Computed values

We ran rigid-ion Morse (force field) on SnSi2O6 (C222) (+1.6% biaxial strain in the (001) plane) and found that its E_strained − E_unstrained is 2.513 meV per atom and its mean in-plane normal stress in the tension-positive convention is 1.492 GPa.

We ran DFT (PBEsol) on AlB2-type ZrB2 and found that its density of states within about 0.2 eV of the Fermi energy is 0.103 states/eV per atom, its GH is 242.7 GPa, its VRH Young's modulus is 550.5 GPa, its c11 is 585.8 GPa, its c12 is 58.06 GPa and its c13 is 129.5 GPa. When it is measured, the shear modulus is 225 GPa (ceramic), the Young's modulus is 500 GPa (ceramic, 298 K), the C11 is 567.8 GPa (single crystal, 300 K), the C12 is 57 GPa (hexagonal) and the C13 is 120.5 GPa (single crystal, 300 K).

When NaScHf2O6 (I-42m) is calculated with DFT (PBE) (remark: doubtful), the electron band mass is 4.65 m_e.

We ran SevenNet-l3i5+D3(BJ) (machine-learned potential) on Cd2SSe (R3m) (-1% biaxial strain in the (0001) plane) and found that its min. optical phonon freq. at Γ (imag. as negative) is 30.80 cm⁻¹.

We ran PET-OMat-S+D3(BJ) (machine-learned potential) on Rb2SBr3I3 (R3m) (+1.5% shear strain between [0001] and [1-100]) and found that its E_strained − E_unstrained is 0.153 meV per atom and its τ_shear is 0.091 GPa.

We ran DFT (PBEsol) on TiAgAl2 (P4/mmm) and found that its formation energy is -0.3 eV/atom.

We ran DFT (PBEsol) on TiMoN (P3m1) (remark: without LO-TO splitting) and found that its maximum zone-center phonon frequency (no LO-TO splitting) is 600 cm⁻¹.

We ran MACE-MPA-0+D3(BJ) (machine-learned potential) on TiSiO4 (P2) and found that its bulk modulus K is 26 GPa.

We ran PET-OMAD-S (machine-learned potential) on InVO4 (I41/amd) (on the lattice of LuVO4) and found that its min. optical phonon freq. at Γ (imag. as negative) is 10.79 cm⁻¹.

We ran DFT (PBEsol) on InGa4AlN6 (Cm) (-1% uniaxial strain along [100]) and found that its calculated minimum direct energy gap is 1.823 eV.

When rock-salt HfN (Fm-3m) is calculated with DFT (PBE), the volume is 12 Å³ per atom. In experiments on it, the volume is 11.53 Å³/atom (diffraction).

We ran GFN1-xTB (tight binding) on TaSi4C5 (R3m) and found that its volume is 12 Å³ per atom.

When PdNiGeSi (Pm) (+3% biaxial strain in the (001) plane) is calculated with DFT (PBEsol), the lattice parameter a is 5.635 Å, the unit-cell edge length b is 3.540 Å, the unit-cell edge length c is 5.724 Å, the D_calc is 7.732 g/cm^3, the average distance from each atom to its closest neighbor is 2.381 Å and the distance from nickel to the closest atom in its first coordination shell is 2.375 Å.

We ran DFT (PBE) on GaAs (P63mc) (on the lattice of InAs) and found that its min. optical phonon freq. at Γ (imag. as negative) is 61.16 cm⁻¹.

When a freestanding sheet of Ga4SeS3 (+0.8% uniaxial strain in its plane, at right angles to a shortest lattice vector) is calculated with DFT-LDA (remark: doubtful), the directionally averaged hole effective mass (harmonic mean) is 3.434 m_e.

When AlFe3O6 (R3) is calculated with r2SCAN+rVV10, the net magnetization is 0.5 μB per atom.

We ran PET-OMat-S (machine-learned potential) on Ni2PCl (P3m1) and found that its GH is 16.81 GPa, its VRH Young's modulus is 46.51 GPa, its c11 is 69.68 GPa, its c12 is 46.08 GPa, its c13 is 63.57 GPa and its c33 is 195.4 GPa.

When HfPdAl (F-43m) is calculated with DFT (PBEsol), the bulk modulus K is 130 GPa.

When Li2BiNbO6 (R3) is calculated with LAK, the calculated minimum direct energy gap is 2.141 eV.

When Lu4GaNbO10 (Cc) is calculated with r2SCAN meta-GGA, the calculated minimum direct energy gap is 3.923 eV.

We ran DFT (PBEsol) on simple cubic Sb (remark: doubtful) and found that its density of states within about 0.4 eV of the Fermi energy is 0.492 states/eV per atom.

When WMoO6 (P4212) is calculated with r2SCAN meta-GGA, the calculated VBM–CBM gap is 0.8 eV.

When FeCo2Pd (P4mm) (+2.4% biaxial strain in the (110) plane) is calculated with PET-OMat-S (machine-learned potential), the volume is 13 Å³ per atom.

When Al4SbAs3 (P-43m) is calculated with DFT (PBEsol), the bulk modulus K is 67 GPa.

We ran optB88-vdW on alpha-Sn (Fd-3m) (at 6 GPa) (remark: without LO-TO splitting) and found that its maximum zone-center phonon frequency (no LO-TO splitting) is 212 cm⁻¹. As measured, Sn (alpha (diamond cubic), Fd-3m) has a highest zone-centre phonon of 196.7 cm⁻¹ (film, 300 K, Raman mapping).

When W2Ti2SeSTe6 (Pm) (+1.5% biaxial strain in the (001) plane) is calculated with rev-vdW-DF2, the calculated VBM–CBM gap is 0.0 eV.

We ran DFT-LDA on MgCdTe2 (P4/mmm) (-1.5% uniaxial strain along [001]) and found that its lattice parameter a is 4.189 Å, its unit-cell edge length c is 5.821 Å, its D_calc is 6.372 g/cm^3, its average distance from each atom to its closest neighbor is 2.910 Å, its distance from magnesium to the closest atom in its first coordination shell is 2.910 Å and its maximum first-shell bond length around magnesium is 2.962 Å.

When alpha-SnO is calculated with AM05+SOC, the density of states within about 0.2 eV of the Fermi energy is 0.036 states/eV per atom.

We ran DFT (PBE) on Cd2Pb (P63/mmc) (at 6 GPa) and found that its volume is 24 Å³ per atom.

We ran r2SCAN meta-GGA on α-quartz SiO2 (-1% biaxial strain in the (0001) plane) and found that its lattice parameter a is 4.875 Å, its unit-cell edge length c is 5.437 Å, its D_calc is 2.674 g/cm^3, its average distance from each atom to its closest neighbor is 1.612 Å, its distance from oxygen to the closest atom in its first coordination shell is 1.612 Å and its maximum first-shell bond length around oxygen is 1.617 Å. Experimentally, unstrained SiO2 (quartz, P3121) has a = 4.903, c = 5.393 Å. Experimentally, unstrained SiO2 (α-quartz (low quartz), P3121) has a density of 2.65 g/cm³.

When Cs2TiF6 (P-3m1) is calculated with PET-MAD-S 1.6 (machine-learned potential), the volume is 18 Å³ per atom. Experiment gives it a volume of 18.59 Å³/atom (295 K, diffraction).

We ran SevenNet-l3i5 (machine-learned potential) on Fe2P (P-62m) and found that its volume is 11 Å³ per atom. Measurements on Fe2P (P-62m) find a volume of 11.42 Å³/atom (85 K, diffraction).